Q: What does r2SCAN-L give for tetragonal Ni-Au-In compound Ni2AuIn [P4/mmm, #123]?
A: The average DOS within approximately ±0.2 eV of the Fermi level is 0.330 states/eV per atom.

Q: What does DFT (PBEsol) give for orthorhombic zirconium gallium nitride (Zr3GaN) [Cmcm, #63]?
A: The average DOS within approximately ±0.4 eV of the Fermi level is 0.604 states/eV per atom, the shear modulus (VRH average) is 92.77 GPa, the Young's modulus (Voigt–Reuss–Hill average) is 231.4 GPa, the Poisson's ratio (Hill) is 0.247, the longitudinal acoustic velocity (polycrystalline average) is 6.240 km s⁻¹ and the speed of sound (shear waves, polycrystal) is 3.615 km s⁻¹.

Q: What does DFT (PBEsol) give for rhombohedral ordered InAs0.75Sb0.25 [R3m, #160]?
A: The theoretical band gap E_g is 0.0 eV.

Q: What does DFT (PBEsol) give for tetragonal Be2PbSiP4 [I-4, #82]?
A: The formation enthalpy is -0.2 eV/atom.

Q: What does HSE06 hybrid DFT give for α-LiIO3?
A: The theoretical minimum direct band gap is 5.329 eV.

Task: estimate the r2SCAN+rVV10 result for rhombohedral gallium sulfide (GaS) [R-3m, #166] (-1.5% uniaxial strain along [0001], other dimensions held).
Answer: theoretical minimum direct band gap 2.022 eV
Measurements on GaS (3-layer polytype, R-3m) find a band gap of 2.55 eV (film, room-temperature photoluminescence).

Task: estimate the PBEsol+DMFT result for TiAl3-type Pd3In.
Answer: long-time d-shell moment in the paramagnet (maximum over sites) 0.020 μ_B, largest instantaneous d-electron local moment 0.684 μ_B and quasiparticle mass enhancement 1.041

Q: What does r2SCAN meta-GGA give for NbW3Ni2Al6 [R3m]?
A: The average DOS within approximately ±0.4 eV of the Fermi level is 0.323 states/eV per atom, the max. Γ phonon freq. (computed cell) is 591.6 cm⁻¹ and the mixing energy relative to W2NiAl3 and Nb2NiAl3 in the R-3m structure is -13.73 meV per atom.

Q: What does PET-OMAD-S (machine-learned potential) give for rhombohedral In3Ga2B2Bi7 [R3m, #160]?
A: The wavenumber of the lowest-lying optical phonon at the Brillouin zone centre (negative if imaginary) is 16.08 cm⁻¹.

Q: What does DFT (PBEsol) give for Hf2Ti2CN [Cmmm]?
A: The average volume per atom is 14 Å3/atom.

Q: What does RS-DDH give for monoclinic BaSrScNbO6 [Cm, #8] (-0.5% biaxial strain in the (001) plane)?
A: The theoretical minimum direct band gap is 4.894 eV.

Task: estimate the HSE06 hybrid DFT result for Ag2VPO6 [C2/m] (at 4 GPa).
Answer: theoretical band gap E_g 3.2 eV

Task: estimate the revTPSS result for tetragonal calcium lanthanum tin nitride (CaLa2SnN) [P4/mmm, #123].
Answer: average DOS within approximately ±0.2 eV of the Fermi level 0.456 states/eV per atom

Q: What does GFN1-xTB (tight binding) give for beta-W?
A: The wavenumber of the lowest-lying optical phonon at the Brillouin zone centre (negative if imaginary) is 45.22 cm⁻¹.

Task: estimate the r2SCAN+D3(BJ) result for trigonal ordered In0.25Ga0.75Se0.875S0.125 [P3m1, #156] (-0.5% biaxial strain in the (0001) plane).
Answer: theoretical band gap E_g 1.3 eV

Task: estimate the DFT (PBEsol) result for cubic Zn-Nb-Cu compound ZnNbCu4 [F-43m, #216].
Answer: Poisson's ratio (Hill) 0.336, longitudinal acoustic velocity (polycrystalline average) 5.303 km s⁻¹, speed of sound (shear waves, polycrystal) 2.635 km s⁻¹ and Debye temperature from elastic constants 376.1 K

Task: estimate the r2SCAN meta-GGA result for monoclinic Au-Pd-Cu-In compound Au2PdCuIn2 [C2, #5].
Answer: average volume per atom 18 Å3/atom

Q: What does SevenNet-l3i5 (machine-learned potential) give for trigonal ordered Rb0.5Cs0.5CdAs [P-3m1, #164] (remark: without LO-TO splitting)?
A: The highest phonon wavenumber at q = 0 (without LO–TO splitting) is 161 cm⁻¹.

Task: estimate the MACE-MPA-0 (machine-learned potential) result for YZr2Cu [P4mm].
Answer: bulk modulus K 70 GPa

Q: What does r2SCAN meta-GGA give for Cu5In [C2/m]?
A: The average volume per atom is 13 Å3/atom.

Task: estimate the SCAN result for tetragonal Ga4CO4 [I-4, #82] (remark: doubtful).
Answer: directional harmonic mean hole mass ⟨1/m_h*⟩⁻¹ 1.081 mₑ

Q: What does DFT (PBEsol) give for cubic Ca-Ga compound CaGa3 [Pm-3m, #221]?
A: The Debye temperature from elastic constants is 325.3 K.

Task: estimate the DFT (PBEsol) result for fluorite CaF2 (+1.12% shear strain between [110] and [001]).
Answer: theoretical minimum direct band gap 7.502 eV
In the lab, unstrained CaF2 (Fm-3m) shows a smallest direct gap of 12.1 eV (far-UV reflectance).

Task: estimate the DFT (PBEsol) result for tetragonal Mn-Co-Zn compound Mn2CoZn [P4mm, #99] (+1.5% biaxial strain in the (100) plane) (remark: doubtful).
Answer: wavenumber of the lowest-lying optical phonon at the Brillouin zone centre (negative if imaginary) 160.0 cm⁻¹

Task: estimate the HSE06 hybrid DFT result for rhombohedral ThCdNAs [R-3m, #166] (-0.75% uniaxial strain along [11-20]) (remark: without LO-TO splitting).
Answer: highest phonon wavenumber at q = 0 (without LO–TO splitting) 550 cm⁻¹

Q: What does DFT (PBEsol) give for omega-phase Ti?
A: The ab-plane ρ × λ is 13.34 10⁻¹⁶ Ω m² and the ρλ along the c-axis is 14.85 10⁻¹⁶ Ω m².

Task: estimate the r2SCAN meta-GGA result for Sc3Bi2Se [Immm] (on the lattice of Sc3Sb2Se) (remark: without LO-TO splitting).
Answer: highest phonon wavenumber at q = 0 (without LO–TO splitting) 242 cm⁻¹

Task: estimate the evGW@r2SCAN result for monoclinic hafnium tin sulfide (Hf3SnS8) [P2, #3].
Answer: theoretical minimum direct band gap 1.577 eV

Task: estimate the DFT-LDA result for tetragonal zirconium tantalum carbide (ZrTaC2) [P4mm, #99].
Answer: theoretical band gap E_g 0.0 eV

Q: What does DFT (PBEsol) give for orthorhombic V-Pt compound VPt5 [Cmmm, #65]?
A: The bulk modulus K is 280 GPa.

Q: What does LAK give for trigonal potassium lead tin arsenide (K2PbSnAs2) [P3m1, #156]?
A: The formation enthalpy is -0.5 eV/atom.

Q: What does DFT (PBEsol) give for orthorhombic GaB2P3 [Imm2, #44] (remark: doubtful)?
A: The one-third of the trace of the high-frequency dielectric tensor is 10.67, the average κ_L at 300 K is 85.30 W/(m·K), the κ_l,avg (300 K, no isotope scattering) is 90.60 W/(m·K) and the long-wavelength index of refraction (isotropic average) is 3.267.